[PBE] ε-ZrH2 (space group I4/mmm): V/N = 9.2 Å³ per atom; vs experiment: volume 9.25 Å³/atom (diffraction)
[rVV10] TlYS₂ (space group R-3m): V/N = 26.5 Å³ per atom
[r2SCAN] Li₅Sn₂ (space group R-3m): V/N = 18.0 Å³ per atom; vs experiment: volume 18.37 Å³/atom (diffraction)
[revPBE] high-pressure rhombohedral KO₃Cl (remark: doubtful: it relaxed to a cell whose proportions differ from the given one's by over 8%): V/N = 19.9 Å³ per atom; vs experiment: KO3Cl (P21/m): volume 17.05 Å³/atom (diffraction)
[LDA] ordered Ga₀.₅Al₀.₅N (space group P4/mmm), -3% uniaxial strain along [001]: V/N = 8.7 Å³ per atom
[r2SCAN] HfPdSi (space group F-43m): V/N = 18.3 Å³ per atom; vs experiment: HfPdSi (Pnma): volume 16.05 Å³/atom (diffraction)
[r2SCAN] Cu3Au-type ZrIr₃, +3% biaxial strain in the (001) plane: V/N = 16.0 Å³ per atom; vs experiment: unstrained ZrIr3 (Pm-3m): volume 15.29 Å³/atom (diffraction)
[PBE+D3] zinc-blende AlP (space group F-43m), -0.5% biaxial strain in the (001) plane: V/N = 20.4 Å³ per atom
[PET-OMat-S (machine-learned potential)] Ni₂Ga₃ (space group P-3m1): V/N = 14.1 Å³ per atom; vs experiment: volume 13.89 Å³/atom (diffraction)
[PBEsol] perovskite CsCdF₃, -1% biaxial strain in the (001) plane: V/N = 17.6 Å³ per atom
[PBE] B1 PbSe, at 6 GPa: V/N = 27.1 Å³ per atom; vs experiment: PbSe (Fm-3m) at ambient pressure: volume 28.67 Å³/atom (298 K, diffraction)
[PBE+D3(BJ)] wurtzite CdS: V/N = 24.8 Å³ per atom; vs experiment: volume 25.12 Å³/atom (diffraction)